Calculations on trigonal Ta$_{2}$NbCo$_{9}$ (P$\bar{3}$m1, #164) (7.5 GPa) with SevenNet-0 (machine-learned potential) yield a cell volume per atom of 11.7 Å^3/atom.
Calculations on an isolated sheet of Sn$_{3}$GeO$_{4}$ with PBE+SOC yield an electron affinity of 2.50 eV.
Calculations on rhombohedral Y$_{2}$O$_{3}$ (R$\bar{3}$c, #167) with PBE0@PBE yield a calculated smallest direct gap of 6.968 eV. Experiment gives Y2O3 (Ia-3) a band gap of 5.6 eV (approximate).
Calculations on rhombohedral Sc$_{2}$InGaO$_{6}$ (R3, #146) with DFT (PBEsol) yield a heat of formation of -2.68 eV atom⁻¹.
Calculations on hexagonal ZrSiC$_{2}$ (P6$_{3}$mc, #186) with PET-OMat-S (machine-learned potential) yield a lowest ω$_{opt}$(Γ) (< 0 if imaginary) of 62.37 1/cm.
With DFT (PBEsol), we obtain for fluorite-type PtGa$_{2}$ an elastic constant C$_{44}$ of 29.11 GPa.
Calculations on tetragonal Ba$_{2}$ZrSnO$_{6}$ (P4/mmm, #123) (ε$_{biax}$ = +3% in the (100) plane, all other strains zero) with DFT (PBEsol) yield a mean NN distance of 2.280 Å, a shortest bond length from O to its first coordination sphere of 2.087 Å and a distance from O to its farthest first-shell neighbor of 2.150 Å.
Calculations on trigonal Ga$_{3}$B$_{3}$N$_{5}$As (P3m1, #156) with PBE+D3(BJ) yield a calculated E$_{gap}$ of 0.00 eV.
Calculations on monoclinic Sn$_{4}$SeS$_{3}$ (Pm, #6) with rev-vdW-DF2 yield a heat of formation of -0.56 eV atom⁻¹.
Calculations on rhombohedral SnCSi$_{6}$ (R3m, #160) with GFN1-xTB (tight binding) (remark: without LO-TO splitting) yield a top zone-centre optical mode of 501 1/cm.
Calculations on InGaSeTe (P-3m1) (+2% biaxial strain in the (0001) plane, other dimensions held) with r2SCAN+rVV10 (remark: without LO-TO splitting) yield a top zone-centre optical mode of 248 1/cm.
Calculations on rhombohedral In$_{5}$PAs$_{2}$Sb$_{2}$ (R3m, #160) (2 GPa) with DFT (PBE) yield a ΔV/V$_{0}$ of -3.995 %.
With DFT (PBE), we obtain for omega-WB$_{2}$ (ε$_{biax}$ = -2.4% in the (10$\bar{1}$0) plane) a cell volume per atom of 8.9 Å^3/atom. Experiment gives unstrained WB2 (P63/mmc) a volume of 8.91 Å³/atom (diffraction).
With DFT (PBEsol), we obtain for TaMo5N6 (C2/m) (at 6 GPa) a calculated E$_{gap}$ of 0.00 eV.
With PET-OMat-S (machine-learned potential), we obtain for orthorhombic Ru$_{3}$Ni (Cmc2$_{1}$, #36) (-3% axial strain in the [001] direction) an E(ε) − E(0) of 14.01 meV/atom and a uniaxial tensile stress (negative in compression) of -11.66 GPa.
With PBE+D3(BJ), we obtain for tetragonal MgSnO$_{2}$ (P4mm, #99) (2 GPa) (remark: without LO-TO splitting) a top zone-centre optical mode of 600 1/cm.
With PET-OMat-S (machine-learned potential), we obtain for Ti4CN3 (Cmmm) (+1.6% biaxial strain in the (010) plane, other dimensions held) an E(ε) − E(0) of 9.490 meV/atom and an average in-plane stress (σ$_{xx}$ + σ$_{yy}$)/2 (tensile > 0) of 9.303 GPa.
Calculations on double perovskite Ba$_{2}$ZnOsO$_{6}$ (3 GPa) with HSE03 yield a highest spin moment of any atom of 0.933 Bohr magnetons.
With Stillinger-Weber (force field), we obtain for Zn7S5Se2 (I-4m2) an isotropic shear modulus μ (Hill approximation) of 28.25 GPa, a Young's modulus E in the Hill approximation of 76.03 GPa, an elastic constant C$_{11}$ of 119.4 GPa, an elastic constant C$_{12}$ of 57.13 GPa, an elastic constant C$_{13}$ of 67.27 GPa and an elastic constant C$_{33}$ of 116.1 GPa.
Calculations on tetragonal GeIn$_{2}$S$_{2}$Te$_{2}$ (I$\bar{4}$m2, #119) with DFT (PBEsol) yield an average DOS within approximately ±0.2 eV of the Fermi level of 0.260 states/eV per atom.
Calculations on orthorhombic MnS (Cmc2$_{1}$, #36) with DFT (PBEsol) yield an elastic-constant Debye temperature T$_{D}$ of 240.4 K. In the lab, MnS (NaCl structure, Fm-3m) shows a Debye temperature of 420 K (from elastic constants, from measured elastic constants).
Calculations on BaMnPAs (I4/mmm) (at 0.5 GPa) with DFT (PBEsol) yield a calculated E$_{gap}$ of 0.00 eV.
With PBE+D3(BJ), we obtain for trigonal Zn$_{2}$SSe (P3m1, #156) (ε$_{biax}$ = +1% in the (0001) plane) a m$_{e}$* of 0.15 mₑ.
Calculations on hexagonal Ta$_{3}$SnS$_{6}$ (P6$_{3}$/mcm, #193) (ε$_{biax}$ = +2% in the (11$\bar{2}$0) plane) with SevenNet-0 (machine-learned potential) yield a cell volume per atom of 22.2 Å^3/atom.
With DFT (PBEsol), we obtain for tetragonal CSi$_{3}$ (P$\bar{4}$m2, #115) a crystallographic density D$_{x}$ of 2.742 g/cm3, a mean NN distance of 2.052 Å, a lattice constant a of 3.413 Å, a unit-cell parameter c of 5.007 Å and a mean distance d$_{avg}$ of the 4 nearest atoms from the C site of 1.978 Å.
With DFT (PBEsol), we obtain for cubic CoPt (Pm$\bar{3}$m, #221) a cell volume per atom of 13.1 Å^3/atom. Experimentally, CoPt (P4/mmm) has a volume of 13.34 Å³/atom (diffraction).
Calculations on CdP2 (Pna21) with DFT (r2SCAN) (remark: without LO-TO splitting) yield a top zone-centre optical mode of 464 1/cm. In the lab, CdP2 (P43212) shows a highest zone-centre phonon of 465.7 cm⁻¹ (single crystal, infrared reflectance).
With DFT (PBEsol), we obtain for monoclinic Mg$_{4}$ZrSnO$_{8}$ (P2/m, #10) (ε$_{biax}$ = +1.5% in the (001) plane) an E(ε) − E(0) of 3.940 meV/atom and an average in-plane stress (σ$_{xx}$ + σ$_{yy}$)/2 (tensile > 0) of 3.921 GPa.
With DFT (PBE), we obtain for TbNi4Si (Cmmm) ((001) biaxial strain, ε_∥ = +1%, ε_⊥ = 0) an average DOS within approximately ±0.2 eV of the Fermi level of 1.419 states/eV per atom, a DOS spin polarization near E$_{F}$ of -56.92 %, a highest spin moment of any atom of 5.786 Bohr magnetons, an E(ε) − E(0) of 2.704 meV/atom and an average in-plane stress (σ$_{xx}$ + σ$_{yy}$)/2 (tensile > 0) of 3.067 GPa.
With DFT (PBE), we obtain for alpha-Si$_{3}$N$_{4}$ (ε$_{biax}$ = -2.4% in the (10$\bar{1}$0) plane, all other strains zero) a mean NN distance of 1.713 Å, a shortest bond length from Si to its first coordination sphere of 1.703 Å and a distance from Si to its farthest first-shell neighbor of 1.736 Å.
With rev-vdW-DF2, we obtain for rhombohedral Bi$_{2}$O$_{2}$Se (R3m, #160) (in the unit cell of Bi$_{2}$O$_{2}$Te) a calculated E$_{gap}$ of 1.21 eV.
Calculations on pyrite FeS$_{2}$ (Pa$\bar{3}$, #205) with HSEsol yield a calculated smallest direct gap of 1.805 eV.